Computed values

Formula, Symmetry, System, Theory, Remark, Result, lab value
SrCe2O4, Fd-3m, -, r2SCAN, the magnetic order is undecided, largest atomic magnetic moment 0.93 μB; saturation magnetisation μ_0M_s 0.18 T; ferromagnetic stabilization energy relative to the lowest competing magnetic order 1 meV per magnetic atom, -
NiGe64, R-3m, -, HSE06, -, computed band gap with SOC 0.41 eV, -
LiCu3Zr2O6, C2/m, -, r2SCAN, -, formation energy from the elements -2.27 eV atom⁻¹, -
BiIrS, P213, -, r2SCAN, -, volume per atom 19.7 Å³ per atom, -
Ba3SiO5, I4/mcm, face: (0 0 1), "r²SCAN, with faces that a learned potential relaxed and DFT didn't", -, formation energy of a 5 nm nanoparticle from MLIP-relaxed slabs (no DFT relaxation) -3.030 eV atom⁻¹, -
ordered Ba2.5Sr0.5Fe2O6, Cmmm, -, r²SCAN+U, -, shear modulus G 51 GPa; E 132 GPa, -
MnFe6Co, R-3m, -, r2SCAN, -, average energy of a set of vacancies 1.62 eV, -
MgHg2Se2S, Cmc21, -, a search for surface states (r²SCAN+rVV10), -, computed intrusion of empty surface bands into the bulk gap 0.00 eV; computed extent of occupied surface states into the band gap 0.00 eV; computed part of the energy gap Eg taken up by surface states 0.00 eV, -
Ni6V2W2O17, R32, -, r²SCAN+U+rVV10, -, bulk modulus B 89 GPa, -
Sr2PtGeO6, Fm-3m, -, r2SCAN, -, volume per atom 11.8 Å³ per atom, -
Cu16Zn8Sn8PTe7Se23Br, Cm, -, HSEsol, -, total magnetic moment per atom 0.00 μB per atom, -
ScGaS3, C2/c, -, HSE06, -, computed electronic band gap 2.14 eV, -
Ag2MgNb2O4F6, P21/c, -, r²SCAN+rVV10, -, volume per atom 12.2 Å³ per atom, -
ordered RbSe0.25S0.75, P31m, -, r²SCAN+rVV10, -, volume per atom 34.9 Å³ per atom, -
ordered Ga0.75Al0.25Sb0.25As0.75, Pmm2, (100) slab, r2SCAN, -, specific surface energy 0.68 J/m², -
ordered SnTe0.25Se1.75, R3m, -, r²SCAN+rVV10, -, volume per atom 27.5 Å³ per atom, -
Gd2BeB2O7, P-421m, -, r2SCAN, -, D_calc 6.34 g/cm^3; formation energy with respect to competing phases 25 meV/atom; E_coh 6.91 eV atom⁻¹, -
Na4IrO5, I4, -, r2SCAN, -, weight fraction released as O2 in the first step 4.4 %, -
TaMoO4, I41md, -, r2SCAN, -, formation energy from the elements -2.54 eV atom⁻¹, -
K2MgSn, Cmcm, (010) surface, r2SCAN, -, VBM depth below vacuum 2.16 eV, -
ZnSbO3F, Cm, -, G₀W₀@r²SCAN, -, computed G₀W₀ quasiparticle band gap 3.70 eV, -
TaAu2, I4/mmm, -, r2SCAN, -, D_calc 18.41 g/cm^3; formation energy with respect to competing phases 134 meV/atom; E_coh 4.90 eV atom⁻¹; density of states at the Fermi level 0.54 per eV per atom, -
AlGe14Si, F-43m, -, r2SCAN, -, volume per atom 22.8 Å³ per atom, -
NdNiAl, Pnma, (101) slab, RPBE, -, adsorption energy of atomic nitrogen at the GGA-RPBE level -1.05 eV, -
CuInTe2, I-42d, (110) slab, r2SCAN, -, VBM depth below vacuum 4.83 eV, -
IrTa7Nb7ReO40, Cm, -, r²SCANh, -, volume per atom 17.7 Å³ per atom, -
Ag3VO4, P-43n, -, r2SCAN, -, D_calc 6.41 g/cm^3; formation energy with respect to competing phases 33 meV/atom; E_coh 4.31 eV atom⁻¹, -
SrTa2O6, Aea2, -, HSE06, -, static dielectric constant ε0 13.9, SrTa2O6 (phase not stated): static permittivity 110
Pb2HfO6, Pbcn, (010) surface, r²SCAN+rVV10, -, ionisation energy I at the semilocal level 7.52 eV; EA (semi-local DFT) 6.29 eV, -
LiBaAl3N4, P-1, -, an estimate of Ce³⁺'s light (PBEsol ΔSCF and a learned potential's force constants), -, estimated Stokes shift for trivalent cerium 0.10 eV; estimated spectral width of each of the two luminescence bands of trivalent cerium at 300 K 136 meV, -
Sr7Sn23Sb2O32, P1, -, HSE06, -, formation energy from the elements -1.56 eV atom⁻¹, -
Zr16Si4C5N15, P3m1, (01-11) slab, r2SCAN, perhaps lowered by a distortion, specific surface energy 2.32 J/m², -